Benchmark for NiV2Te2O10 (P-1)

### Volume
| source | value | notes |
|---|---|---|
| r2SCAN+U | 11.91 Å³/atom | calculated |
| PBE+U | 12.3 Å³/atom | calculated |
| r2SCAN | 11.86 Å³/atom | calculated |
| lab | 11.92 Å³/atom | 293 K, diffraction |